Simulation summary

| Formula | Symmetry | lab value | Method | Formation energy from the elements [eV/atom] |
|---|---|---|---|---|
| monoclinic Mn2NiTe4 | C2/m, monoclinic | - | r2SCAN meta-GGA | -0.36 |
| RbCeSi2O6 | C2/c | - | r2SCAN+U | -3.19 |
| orthorhombic AuY4CSb | Cmcm, orthorhombic | - | r2SCAN meta-GGA | -0.83 |
| orthorhombic PuMnTlSe3 | Cmcm, orthorhombic | - | r2SCAN+rVV10 | -1.21 |
| orthorhombic Ru3FeHf4 | Pmmm, orthorhombic | - | r2SCAN meta-GGA | -0.67 |
| tetragonal CeB4 | P4/mbm, tetragonal | - | r2SCAN meta-GGA | -0.67 |
| tetragonal Al3RhTi12 | P4/mmm, tetragonal | - | r2SCAN meta-GGA | -0.27 |
| hexagonal Laves phase Cr2Ta | - | Cr2Ta (Fd-3m): formation enthalpy = -27 kJ/mol (at 298 K, from earlier thermochemical measurements) | r2SCAN meta-GGA | 0.07 |
| orthorhombic GaTiGe | Cmcm, orthorhombic | - | r2SCAN meta-GGA | -0.45 |
| cubic InPdNiHf | F-43m, cubic | - | r2SCAN meta-GGA | -0.55 |
| tetragonal TlFr4Br5 | I4, tetragonal | - | r2SCAN+rVV10 | -1.72 |
| orthorhombic Ga9Co3Tm2 | Cmcm, orthorhombic | - | r2SCAN meta-GGA | -0.46 |
| monoclinic V7Te12 | C2/m, monoclinic | - | r2SCAN+rVV10 | -0.43 |
| RbTaSiS5 | P-1 | - | r2SCAN+rVV10 | -1.15 |
| orthorhombic SnScAuS3 | Cmcm, orthorhombic | - | r2SCAN meta-GGA | -1.08 |
| monoclinic Sc2LaRb3Se6 | C2/m, monoclinic | - | r2SCAN+rVV10 | -1.92 |
| orthorhombic ordered Sr0.5Ca0.5Al | Cmcm, orthorhombic | - | r2SCAN meta-GGA | -0.22 |
| orthorhombic Sn5Au3Ca2 | Cmc21, orthorhombic | - | r2SCAN meta-GGA | -0.44 |
| triclinic C16H15NO | P1, triclinic | - | r2SCAN+rVV10 | -0.09 |
| monoclinic Al2Ag4Sc3 | C2/m, monoclinic | - | r2SCAN meta-GGA | -0.30 |
| monoclinic MnHgNaCl5 | C2/c, monoclinic | - | r2SCAN+U+rVV10 | -1.35 |
| monoclinic IrRb2Cl2F4 | C2/m, monoclinic | - | r2SCAN meta-GGA | -2.08 |
| orthorhombic AlPd2Ca6 | Immm, orthorhombic | - | r2SCAN meta-GGA | -0.42 |
| monoclinic ZnNi4Fe | C2/m, monoclinic | - | r2SCAN meta-GGA | -0.07 |